We ran SCAN on TiCoPtAl [P4mm] (on the lattice of TiCoNiAl) and found that its calculated energy band gap is 0.00 eV.
When SnGeSeTe [Pm, #6] (+0.8% [010] uniaxial strain) is calculated with rev-vdW-DF2, the unit-cell edge length a is 4.576 Å, the unit-cell edge length b is 4.202 Å, the unit-cell edge length c is 11.62 Å, the ρ is 5.913 g/cm3, the mean nearest-neighbor separation is 2.732 Å and the shortest center-to-vertex distance in the Te coordination polyhedron is 2.752 Å.
When Sn2OF2 [C2/m] (-2.25% uniaxial strain along [001]) is calculated with DFT-LDA, the electron effective mass is 0.85 m0.
When VHf₄CN₄ [R3m, #160] is calculated with SevenNet-l3i5 (machine-learned potential), the C44 is 120.7 GPa, the isotropic Poisson ratio (VRH) is 0.313, the vL (polycrystal) is 5.686 km/s, the S-wave velocity of the polycrystalline material is 2.969 km/s and the Debye characteristic temperature from elastic data is 440.2 K.
We ran MACE-MPA-0 (machine-learned potential) on Li4CS6O [P31m] (remark: without LO-TO splitting) and found that its ω_max(Γ) is 856 cm-1.
We ran DFT (PBEsol) on In3Al2P5 [I-4m2] (+2% biaxial strain in the (001) plane, other dimensions held) and found that its mean nearest-neighbor separation is 2.492 Å, its shortest center-to-vertex distance in the P coordination polyhedron is 2.426 Å and its longest P–neighbour distance in the first coordination sphere is 2.565 Å.
We ran DFT (PBE) on Pd₂TiLi [Fm-3m, #225] and found that its electronic density of states near the Fermi level (within about 0.2 eV) is 0.851 states/eV per atom and its mean Fermi velocity ⟨vF⟩ is 3.787 10⁵ m/s.
We ran MACE-MPA-0 (machine-learned potential) on ZnCdMgO₃ [P3m1, #156] (remark: without LO-TO splitting) and found that its ω_max(Γ) is 517 cm-1.
When Ba2SrZr3O9 [Amm2] is calculated with SevenNet-l3i5 (machine-learned potential), the softest optical mode frequency at q = 0 (negative if unstable) is 24.88 cm-1.
When Mg₂GeZnO₄ [P4mm, #99] is calculated with HSE06@PBE, the calculated energy band gap is 1.43 eV.
We ran HSEsol on Cr₂OSCl₂ [Pmm2, #25] (in the Cr₂OSBr₂ lattice) and found that its magnetization M is 1.00 μB per atom.
When SnCo₂Au [P-6m2, #187] is calculated with r2SCAN meta-GGA, the magnetization M is 0.71 μB per atom.
When BaLiH₃ [Pm-3m, #221] is calculated with DFT (PBEsol), the isotropic Poisson ratio (VRH) is 0.119, the vL (polycrystal) is 4.995 km/s, the S-wave velocity of the polycrystalline material is 3.285 km/s and the Debye characteristic temperature from elastic data is 462.8 K.
In the lab, unstrained PtS2 (P-3m1) shows a volume of 18.26 Å³/atom (diffraction). When PtS₂ [P-3m1, #164] (+1.6% (0001) biaxial strain) is calculated with PBE+D3(BJ), the V/N is 17.4 Å³/atom.
We ran DFT (PBEsol) on NbZr₂Hf₂O₁₀ [R-3m, #166] and found that its formation energy per atom is -3.26 eV/atom.
When ZrVN₂Cl [F222, #22] is calculated with DFT (PBEsol), the formation energy per atom is -0.94 eV/atom.
As measured, CuTi (P4/nmm) has a formation enthalpy of -22.25 kJ/mol, or -0.1153 eV/atom (calorimetry). We ran AM05 on γ-CuTi [P4/nmm, #129] (remark: doubtful: it includes the strain energy of another functional's geometry) and found that its formation energy per atom is -0.15 eV/atom.
When PdRuMn₆N₂ [P4/mmm, #123] (-0.75% (001) biaxial strain) is calculated with DFT (PBE) (remark: doubtful), the strain perpendicular to the (001) plane is 0.406 %.
When MgSiN₂ [R3m, #160] (+1.5% (0001) biaxial strain) is calculated with DFT (PBE), the strain perpendicular to the (0001) plane is -0.493 %.
We ran r2SCAN+D3(BJ) on β-Ge₃N₄ (+3% (0001) biaxial strain) and found that its V/N is 12.8 Å³/atom.
We ran DFT (PBE) on LuAlLa₂O₆ [Pm, #6] (+1.6% (001) biaxial strain) and found that its calculated energy band gap is 3.40 eV.
When CoNi3O4 [Cmmm] (+3% uniaxial strain along [001]) is calculated with DFT (PBE), the unit-cell edge length a is 5.966 Å, the unit-cell edge length b is 8.317 Å, the unit-cell edge length c is 3.086 Å, the ρ is 6.486 g/cm3, the mean nearest-neighbor separation is 2.077 Å and the shortest center-to-vertex distance in the Co coordination polyhedron is 2.068 Å.
We ran DFT-LDA on AgO [P4₂/mmc, #131] and found that its electronic density of states near the Fermi level (within about 0.2 eV) is 0.427 states/eV per atom and its mean Fermi velocity ⟨vF⟩ is 3.724 10⁵ m/s.
We ran LAK on Nb₈Ag₂O₂₁ [C2/m, #12] and found that its electron effective mass is 1.74 m0.
When CdCuW2O8 [P2] is calculated with SevenNet-0 (machine-learned potential), the softest optical mode frequency at q = 0 (negative if unstable) is 65.84 cm-1.
When WCrCN [P3m1, #156] is calculated with DFT-LDA (remark: doubtful: it includes the strain energy of another functional's geometry), the formation energy per atom is -0.62 eV/atom.
When Al₅Ag₂IrRu [Pmm2, #25] is calculated with DFT (PBE), the electronic density of states near the Fermi level (within about 0.2 eV) is 0.679 states/eV per atom, the degree of spin polarisation around EF is -23.60 % and the maximum local spin moment is 0.678 μB.
When ordered ZnSe₀.₅Te₀.₅ [P3m1, #156] (+1.5% shear deformation between [11-20] and [1-100]) is calculated with DFT (PBE), the E_strained − E_unstrained is 0.426 meV per atom and the shearing stress is 0.347 GPa.
We ran DFT-LDA on CuS [P42/mmc] and found that its C44 is -9.07 GPa.
When ordered W₀.₅Mo₀.₅Al₅ [P312, #149] is calculated with SCAN (remark: doubtful: it includes the strain energy of another functional's geometry), the formation energy per atom is -0.22 eV/atom.
When Cd₂Sc [Fd-3m, #227] is calculated with r2SCAN meta-GGA, the electronic density of states near the Fermi level (within about 0.2 eV) is 0.959 states/eV per atom.
We ran PBE+rVV10L on Sn₄As [I4/mmm, #139] and found that its V/N is 25.5 Å³/atom.